Computed values

* SrTiO3 (R-3): r2SCAN+U+rVV10 magnetization M 0.00 μB per atom
* Cs6In5AlF18 (P-3m1): r2SCAN+rVV10 magnetization M 0.00 μB per atom
* Cu3Ga4Se8 (110) surface (P1): r2SCAN (remark: on the Se side of (110), O next to Ga, H to Se) dissociative adsorption barrier of gas-phase H2O (r2SCAN) 0.13 eV, r2SCAN E_act for H2O_ads dissociation 1.07 eV, r2SCAN TS energy for H2O dissociation relative to the gas-phase molecule and clean surface 0.13 eV, dissociative chemisorption energy of H2O with fragments on neighbouring sites at the r²SCAN level -0.17 eV
* SrPdO3 (Cmcm): HSE06 calculated lowest direct bandgap 2.13 eV
* Rb3Mg4Au3Sb2O12 (C2/m): a hybrid's calculation of manganese's light (HSE06 ΔSCF on r2SCAN+U's structure, scaled to measurement) emission energy Eem of Mn²⁺ 1.61 eV
* MgNi3O4 (P63mc): r2SCAN+U cell volume per atom 9.3 Å^3/atom
* Sr12GdBi10Cu12ScS36 (Pm): r2SCAN cell volume per atom 22.5 Å^3/atom
* Y3Hf2N5 (C2/m): r2SCAN bulk elastic modulus 208 GPa
* manganese(II) arsenate (Mn3(AsO4)2) (P4332): r2SCAN+U bulk elastic modulus 120 GPa
* YBi2O4Cl (P4/mmm): HSE06 cell volume per atom 16.7 Å^3/atom; vs experimental value: volume 16.46 Å³/atom (diffraction)
* CuTcO4 (221) surface (P-43m): r2SCAN+U+rVV10 γ_surf 0.47 J/m²
* LuIr3Ge2 (Imma): LDA magnetization M 0.00 μB per atom
* NaGe10MoTe8Se4 (0001) surface (P3m1): r2SCAN γ_surf 0.19 J/m²
* Hf4Tl2C3 (001) surface (C2/m): r2SCAN (remark: on (001), next to Tl) dissociative adsorption barrier of gas-phase H2 (r2SCAN) 1.16 eV, r2SCAN TS energy for H2 dissociation relative to the gas-phase molecule and clean surface 1.16 eV, dissociative chemisorption energy of H2 with fragments on neighbouring sites at the r²SCAN level 0.49 eV
* GdSc23SbTe11S24 (Pm): r2SCAN+rVV10 (remark: the magnetic order is undecided) magnetization M 0.13 μB per atom
* arsenopyrite-type RuSbS: r2SCAN+rVV10 magnetization M 0.00 μB per atom
* Ba3Nb32VO56 (P1): r2SCAN heat of formation -2.72 eV per atom
* K2Pd3HfSe6 (R-3m): r2SCAN calculated electronic band gap 0.63 eV
* Ca3In2P4 (Pnnm): r2SCAN magnetization M 0.00 μB per atom
* BaSr3Mn2Ti2O12 (P-4m2): HSE06 calculated electronic band gap 2.61 eV
* Na7SrAl8O15N (P1): HSE06 calculated electronic band gap 3.71 eV
* SrLa2Ga5 (R-3m): r2SCAN+rVV10 heat of formation -0.74 eV per atom
* Ra3BaSrO(O2)4 (P4/nmm), (001) surface: HSE06, as a correction to r2SCAN E_vac − EC (HSE06) 1.18 eV
* SrGeAs2 (I-42d), spin-paired calculation: HSE06 calculated electronic band gap 0.81 eV
* Sr2GeSe2S2 (Ama2): r2SCAN+rVV10 cell volume per atom 26.7 Å^3/atom
* Be3ZnPo4 (P3m1), (10-10) surface: r2SCAN+rVV10 γ_surf 0.37 J/m²
* (NH4)2Cd(NH3)2(C2O4)Cl2 (P-1): r2SCAN+rVV10 cell volume per atom 9.6 Å^3/atom
* La2ScZrSnSiN (C2/m): r2SCAN calculated density 5.81 g/cc, energy relative to competing phases 81 meV per atom, E_coh 5.50 eV per atom, total DOS at the Fermi energy 0.46 per eV per atom
* silver bifluoride (AgHF2) (I4/mcm): HSE06 calculated electronic band gap 3.46 eV
* Cu12AsSe5 (P1): PBEsol cell volume per atom 15.9 Å^3/atom
* Ti5GeN4 (R-3m): r2SCAN calculated density 5.63 g/cc, energy relative to competing phases 46 meV per atom, E_coh 6.29 eV per atom, total DOS at the Fermi energy 0.52 per eV per atom
* rocksalt manganese mononitride: r2SCAN calculated density 6.23 g/cc, energy relative to competing phases -97 meV per atom, E_coh 4.60 eV per atom, total DOS at the Fermi energy 0.30 per eV per atom